CSe2 in R-3c, at 1 GPa
functional: GLLB-SC
calculated minimum direct band gap: 3.362 eV

trigonal CuNi₂Sc₃ in No. 164, biaxial ε_∥ = -0.8%, (0001) plane
functional: HSE06
calculated energy gap: 0.0 eV

cubic ordered PbSe₀.₅Te₀.₅ in No. 227
functional: PBEsol
formation energy per atom: -0.5 eV atom⁻¹

orthorhombic O₅Sc₂Ti in No. 63, biaxial ε_∥ = +0.8%, (001) plane
functional: PBEsol
m_e*: 3.35 mₑ

BaSrO4 in C2/m, at 4 GPa
functional: r2SCAN
strong-absorption onset (α = 10 μm⁻¹): 6.623 eV
reflectance at 589 nm: 9.570 %
real refractive index (589 nm): 1.896
589 nm extinction coefficient: 0.000
real refractive index (193 nm): 2.345
193 nm extinction coefficient: 0.062

trigonal CCrGaZr in No. 156
functional: r2SCAN
density ρ: 6.477 g/cm³
average nearest-neighbor distance: 2.291 Å
lattice parameter a: 3.155 Å
c-axis lattice parameter: 26.75 Å
⟨d⟩ from the Cr site to its 3 NNs: 2.034 Å

triclinic C₁₈H₁₀Cl₂O₂S₂ in No. 2, +0.75% strain applied along the [100] axis
functional: HSE06+D3
calculated energy gap: 2.1 eV
lab value: unstrained C18H10Cl2O2S2 (P-1): optical gap 2.08 eV (295 K, optical spectroscopy)

Mn3Pd4In in I4/mmm
functional: PBEsol
remark: not the ground state
DOS near E_F (about ±0.2 eV): 0.498 states/eV per atom
spin polarization P close to the Fermi level: -37.11 %
largest atomic spin magnetic moment: 3.883 μ_B

MnP-type PdSi in No. 62, at 3 GPa
functional: optPBE-vdW
DOS near E_F (about ±0.2 eV): 0.254 states/eV per atom

tetragonal F₅Nb in No. 85, at 6 GPa
functional: HSE06+BSE
ground-state direct-exciton binding energy: 2.935 eV
photon energy of the first optically allowed exciton resonance: 5.234 eV
n(589 nm) with excitonic effects: 1.723

Sr2Ta2O7 in Cmc21, +3% biaxial strain in the (001) plane
functional: r2SCAN
lattice parameter a: 4.084 Å
unit-cell parameter b: 28.18 Å
c-axis lattice parameter: 5.600 Å
density ρ: 6.691 g/cm³
average nearest-neighbor distance: 2.066 Å
shortest Sr–neighbor distance in the first coordination shell: 2.523 Å
lab value: Sr2Ta2O7 (Cmc21): a = 3.94, b = 27.15, c = 5.692 Å (diffraction, on the paper's own axes)

PdAuCu3 in C2/c
functional: EAM (force field)
average volume per atom: 14 Å³ per atom